DFT results

[PET-OMat-S (machine-learned potential)] Fe4Pt (I4/mmm): E_f = -0.06 eV/atom
[DFT-PBEsol] Ga2Na (I4/mmm): E_f = -0.05 eV/atom
[r2SCAN+D3(BJ)] ordered Mg0.25Cd0.25Zn0.5O (Pm) (remark: doubtful: it includes the strain energy of another functional's geometry): E_f = -1.85 eV/atom
[RPBE] ZrMoC2 (R-3m) (remark: doubtful: it includes the strain energy of another functional's geometry): E_f = -0.48 eV/atom
[DFT-PBEsol] ordered Ta0.5Nb0.5GeSi (Cm): E_f = -0.42 eV/atom
[WC] TlSe-type InS2Tl (I4/mcm): E_f = -0.56 eV/atom
[r2SCAN+D3(BJ)-ATM] Sc2TaNbO8 (I-4) (remark: doubtful: it includes the strain energy of another functional's geometry): E_f = -3.41 eV/atom
[WC] Ag2S (Pn-3m): E_f = 0.09 eV/atom; vs lab value: Ag2S (α): formation enthalpy = -31.8 kJ/mol (298 K)
[MACE-MPA-0 (machine-learned potential)] Ca2HfZrO6 (P4/mmm): E_f = -3.31 eV/atom
[SevenNet-l3i5 (machine-learned potential)] Mg4MnS5 (P3m1): E_f = -1.25 eV/atom
[PET-OMat-S (machine-learned potential)] IrNiSi (F-43m): E_f = 0.03 eV/atom
[MACE-MPA-0 (machine-learned potential)] ordered Ge0.5Si0.5O2 (P321): E_f = -2.37 eV/atom
[SevenNet-0 (machine-learned potential)] CdGeTe2 (I4/mcm) (remark: doubtful: it includes the strain energy of another functional's geometry): E_f = -0.07 eV/atom
[DFT-r2SCAN] ordered Ga0.5Al0.5N (R3m), 25% unlike-species pairs, R3m ordering: E_f = -1.12 eV/atom
[DFT (LDA)] ZrTaSiGe (Pmm2): E_f = -0.43 eV/atom
[SevenNet-l3i5 (machine-learned potential)] Al2S4Zn (I-4): E_f = -1.03 eV/atom
[DFT-PBE] Co19Nd2Si3 (C2/m): E_f = -0.22 eV/atom
[PET-OMat-S (machine-learned potential)] AlGaInP3 (P3m1): E_f = -0.40 eV/atom
[DFT-r2SCAN] AlAs2B (P-6m2) (remark: doubtful: it includes the strain energy of another functional's geometry): E_f = 0.52 eV/atom
[PET-OMat-S (machine-learned potential)] YAl2Si2 (P-3m1): E_f = -0.37 eV/atom
[PET-OMAD-S (machine-learned potential)] As2In4NP (Cm): E_f = -0.03 eV/atom
[DFT-r2SCAN] InAlGa2As2Bi2 (Pm) (remark: doubtful: it includes the strain energy of another functional's geometry): E_f = -0.20 eV/atom
[PET-OMat-S (machine-learned potential)] B2 RuAl (Pm-3m): E_f = -0.63 eV/atom; vs lab value: formation enthalpy = -124.1 kJ/mol (powder, direct synthesis calorimetry)
[rev-vdW-DF2] SnGe2C (P3m1): E_f = 0.47 eV/atom
[PET-OMat-S (machine-learned potential)] MnNi (R-3m): E_f = 0.06 eV/atom
[DFT (LDA)] Al2Cu3O6Y (C2/m) (remark: doubtful: it includes the strain energy of another functional's geometry): E_f = -2.43 eV/atom
[DFT-PBEsol] SrMgOsO4 (I4mm): E_f = -1.78 eV/atom
[DFT-PBE] BaSrHf2O6 (Cmmm): E_f = -3.31 eV/atom
[DFT-r2SCAN] HfMoN2 (P-6m2) (remark: doubtful: it includes the strain energy of another functional's geometry): E_f = -1.10 eV/atom
[DFT-PBEsol] CaO6PbTiZr (P4mm): E_f = -2.87 eV/atom
[DFT-PBEsol] Ni3PdSi4 (Pm): E_f = -0.58 eV/atom
[DFT-PBEsol] Zr3SiO8 (P2/m): E_f = -3.21 eV/atom